formula; symmetry; system; functional; remark; result; experimental value
tetragonal ordered ZnS0.8Te0.2; I-4m2; -; rev-vdW-DF2; -; m_e* 0.13 m0; -
orthorhombic ordered Si0.5Ge0.5; Iba2; -; PET-MAD-S 1.6 (machine-learned potential); "metallic, and in good metals electrons carry most of the heat; the lattice part leaves out scattering by electrons, so may be too high"; "lattice thermal conductivity (κ_xx + κ_yy + κ_zz)/3 at 300 K 18.38 W/m-K; average lattice thermal conductivity of the isotopically pure crystal at 300 K 19.54 W/m-K"; -
Ag2Bi2SeSF4; Amm2; -; PBE0+SOC; -; theoretical bandgap 3.51 eV; -
monoclinic TlNbOBr4; C2; +5.4% shear strain between [010] and [100]; rev-vdW-DF2; -; "E_strained − E_unstrained 3.001 meV/atom; σ_shear 0.643 GPa"; -
orthorhombic ordered Hf0.5Zr0.5Ni2B2; Cmmm; -; r2SCAN; -; formation energy per atom -0.67 eV per atom; -
Fe4Cu5; I4/mmm; -; MACE-MPA-0 (machine-learned potential); -; volume 12.1 A^3/atom; -
tetragonal Ga6AlSb7; I-4m2; -; LDA; doubtful: it includes the strain energy of another functional's geometry; formation energy per atom -0.15 eV per atom; -
cubic Mg3NSb; Pm-3m; +0.8% biaxial strain in the (001) plane; r2SCAN; -; "density ρ 4.194 g/cc; average nearest-neighbour interatomic distance 2.353 Å; shortest Sb nearest-neighbour distance 3.073 Å; longest Sb–X distance (X = first-shell neighbor) 3.093 Å; relative change in the (001) interplanar spacing -0.491 %"; -
Zr4RuRh; P4/mmm; -; PBEsol+DMFT; -; "maximum long-time d-shell magnetic moment in the paramagnetic phase 0.067 Bohr magnetons; largest unscreened (instantaneous) d-shell local moment 1.475 Bohr magnetons; quasi-particle mass in units of the bare band mass 1.042"; -
Mg4CuAg3Sb4; P-43m; -; LDA; -; theoretical bandgap 0.00 eV; -
SnMo2S5Se; Cm; -3% biaxial strain in the (001) plane; r2SCAN; -; theoretical bandgap 0.00 eV; -
monoclinic RhCuAg3; Cm; -; r2SCAN; -; "density of states N(E) averaged over approximately E_F ± 0.4 eV 0.547 states/eV per atom; highest Γ-point phonon frequency of the simulation cell 195.0 cm^-1; mixing energy relative to RhCu4 and RhAg4 in the I4/m structure 62.99 meV/atom"; -
monoclinic sulphur dioxide; P21; -; LDA; doubtful: it relaxed to a cell whose proportions differ from the given one's by over 8%; volume 14.9 A^3/atom; SO2 (Aea2): volume = 18.45 Å³/atom (143 K, diffraction)
triclinic CaPtSe6; P-1; -; PBEsol; -; "Hill-averaged shear modulus G_H 14.86 GPa; polycrystalline Young's modulus (Hill) 36.94 GPa; isotropic Poisson ratio (VRH) 0.242; polycrystalline longitudinal elastic wave velocity v_l 2.790 km s⁻¹; v_t (polycrystal) 1.627 km s⁻¹"; -
orthorhombic ordered In0.5Ga0.5P0.5Sb0.5; Pmm2; -; HSE06; -; theoretical lowest direct band-gap energy E_dir 0.547 eV; -
orthorhombic Al3P2As; Pmm2; -; GFN1-xTB (tight binding); -; "Hill-averaged shear modulus G_H 35.10 GPa; polycrystalline Young's modulus (Hill) 90.14 GPa; isotropic Poisson ratio (VRH) 0.284; empirically estimated Vickers hardness 5.300 GPa; polycrystalline longitudinal elastic wave velocity v_l 6.432 km s⁻¹; v_t (polycrystal) 3.533 km s⁻¹"; -
SrCaGe; F-43m; -; HSE06; without LO-TO splitting; ω_max(Γ) 160 cm^-1; -
Cu2As; Fm-3m; -; LDA; -; volume 14.4 A^3/atom; Cu2As (P4/nmm): volume = 14.21 Å³/atom (diffraction)
tetragonal Mg2NbRh4In; P4/mmm; -; LAK; -; volume 16.2 A^3/atom; -
ScB4N5; I-4m2; -; SG4; -; lowest optical-branch frequency at the BZ center (negative for an imaginary mode) 42.36 cm^-1; -
Au2Al2SeS3; P1; -; SevenNet-0 (machine-learned potential); -; formation energy per atom -0.64 eV per atom; -
hexagonal SrPt2Al9; P6/mmm; -; PBEsol; without LO-TO splitting; ω_max(Γ) 506 cm^-1; -
rhombohedral ordered In0.5Al0.5Sb; R3m; +1.6% uniaxial strain along [11-20]; HSE06; without LO-TO splitting; ω_max(Γ) 321 cm^-1; -
tetragonal Al2BP2As; I-4m2; -2.4% biaxial strain in the (001) plane; PBEsol on HSE06 bands + SOC; -; "electron mobility averaged over all directions at 300 K 444.7 cm2/V·s; mean μ_e in the strained plane at 300 K 488.7 cm2/V·s; electron drift mobility at 300 K, perpendicular to the strain plane 356.6 cm2/V·s; Tr(μ_h)/3 at T = 300 K 384.7 cm2/V·s; average hole drift mobility in the plane of strain at 300 K 400.8 cm2/V·s; mobility of holes along the normal to the strained plane at T = 300 K 352.3 cm2/V·s"; -